Simulation summary

Ba5Ta4O15 (space group #164) / AM05 / lattice constant a 5.775 angstrom / cell parameter along the c axis 11.813 angstrom [experiment: a = 5.789, c = 11.82 Å (298 K, powder X-ray diffraction)]
Cd4As2Br3 (space group #205) / HSEsol / formation enthalpy -0.6 eV/atom
L12-ordered Fe3Pt / vdW-DF-cx / spin contribution to the Fe magnetic moment 2.68 μB / spin contribution to the Pt magnetic moment 0.39 μB [experiment: ordered moment = 2.7 μB (ordered fcc, for Fe), ordered moment = 0.5 μB (Cu3Au type, for Pt, 4.2 K, atomically ordered)]
VCl3 (space group #148) / rVV10 / net spin moment 0.5 μB/atom
Heusler Mn2VAl (space group #225) / r2SCAN+rVV10 / cohesive energy E_coh 4.26 eV/atom
LaRhO3 (space group Pnma) / optB88-vdW / lattice constant a 5.832 angstrom / b-axis length 7.919 angstrom / cell parameter along the c axis 5.507 angstrom [experiment: a = 5.7, b = 7.897, c = 5.524 Å (294 K, diffraction, on the paper's own axes)]
thenardite-type Ag2SO4 / vdW-DF3-opt2 / volume 14 Å³ per atom [experiment: volume = 13.40 Å³/atom (diffraction)]
Hf3Ge2 (space group #127) / MACE-MPA-0 (a learned potential that was trained on PBE), at its own relaxed structure and not DFT's / volume 19 Å³ per atom
NaLuS2 (space group #166) / optB88-vdW / volume 22 Å³ per atom [experiment: volume = 21.69 Å³/atom (300 K, diffraction)]
tistarite (Ti2O3) / r2SCANh / volume 10 Å³ per atom [experiment: volume = 10.44 Å³/atom (diffraction)]
alpha-Cr2O3 / LDA / bulk modulus 227 GPa [experiment: bulk modulus = 234 GPa (eskolaite, single crystal, 298 K, adiabatic)]
orthorhombic Ag8SnSe6 / AM05 (remark: it relaxed far from the starting structure) / lattice constant a 7.966 angstrom / b-axis length 7.733 angstrom / cell parameter along the c axis 10.963 angstrom [experiment: a = 7.917, b = 7.822, c = 11.045 Å (diffraction, on the paper's own axes)]
skutterudite CoAs3 (space group Im-3) / r2SCAN+rVV10 / formation enthalpy -0.3 eV/atom
ThOTe (space group #129) / optB86b-vdW / calculated Eg 0.2 eV [experiment: optical gap = 1.45 eV (at an unstated temperature, by optical absorption, on a single crystal)]
Mn5Si3O12 garnet / AM05 / calculated Eg 0.0 eV
2-MnP4 / revTPSS / lattice constant a 5.075 angstrom / b-axis length 5.787 angstrom / cell parameter along the c axis 5.836 angstrom / lattice angle α 107.56 ° / beta 115.96 ° / unit-cell parameter γ 93.91 ° [experiment: a = 5.861, b = 5.104, c = 5.836 Å (diffraction, on the paper's own axes)]
delta′-LiAl3 (space group Pm-3m) / r2SCAN / orientation-averaged shear modulus G 50.1 GPa / effective isotropic Young modulus Y 121 GPa / ν (polycrystalline) 0.211 / c11 147 GPa / c12 31.5 GPa / c13 31.5 GPa
K2Au2SnS4 (space group #2) / PBEsol / formation enthalpy -0.7 eV/atom
pyrite-type NiSe2 (space group #205) / r2SCAN0 / volume 19 Å³ per atom [experiment: volume = 17.65 Å³/atom (diffraction)]
β-FeB (space group #62) / HSE06+D3 / net spin moment 1.4 μB/atom [experiment: saturation moment per atom = 0.56 μB (FeB type, bulk magnetic measurements)]
SrB6 (space group #221) / r2SCAN+D3 / volume 10 Å³ per atom
Ca4GdO(BO3)3 (space group #8) / PBEsol / bulk modulus 105 GPa
Heusler Rh2MnGe (space group Fm-3m) / HSEsol / formation enthalpy -0.8 eV/atom
Sr2Nb2O7 (space group Cmc21) / revPBE / formation enthalpy -2.8 eV/atom
orthorhombic Al2W3O12 / B3LYP / volume 16 Å³ per atom
NaBrO3 (space group P213) / r2SCAN+D4 / longitudinal sound velocity 4.22 km/s / transverse sound velocity 2.40 km/s / Debye temperature 324 K [experiment: longitudinal speed of sound = 4 km/s (298 K), transverse speed of sound = 2.236 km/s (cubic, single crystal, 300 K, Hill average of single-crystal constants, adiabatic, ultrasonic pulse), Debye temperature = 247 K]
cubic BaSnO3 (space group Pm-3m) / r2SCAN+rVV10 / longitudinal sound velocity 6.49 km/s / transverse sound velocity 3.82 km/s / Debye temperature 524 K [experiment: longitudinal speed of sound = 6373 m/s, or 6.373 km/s (cubic, ceramic, about 95% dense, ultrasonic pulse-echo), transverse speed of sound = 3814 m/s (cubic, ceramic, ultrasonic pulse-echo), Debye temperature = 497 K (single crystal, calorimetric, flux-grown, undoped)]
double perovskite Sr2YbNbO6 / PBEsol / lattice constant a 5.753 angstrom / b-axis length 5.823 angstrom / cell parameter along the c axis 9.954 angstrom / beta 125.08 ° [experiment: a = 5.79, b = 5.817 Å (295 K, neutron powder diffraction, on the paper's own axes)]
δ-AuSn / B3LYP / formation enthalpy -0.1 eV/atom [experiment: formation enthalpy = -0.158 eV/atom (hexagonal, 298 K)]
LiYF4 (space group #88) / vdW-DF3-opt2 / longitudinal sound velocity 5.64 km/s / transverse sound velocity 2.82 km/s / Debye temperature 407 K
hexagonal TbInO3 (space group #185), using the r²SCAN-relaxed structure / CAM-B3LYP (remark: 4f levels left out) / calculated direct band gap 6.83 eV
ferruccite (NaBF4) (space group Cmcm) / revTPSS / formation enthalpy -2.9 eV/atom [experiment: formation enthalpy = -1844.7 kJ/mol (298 K)]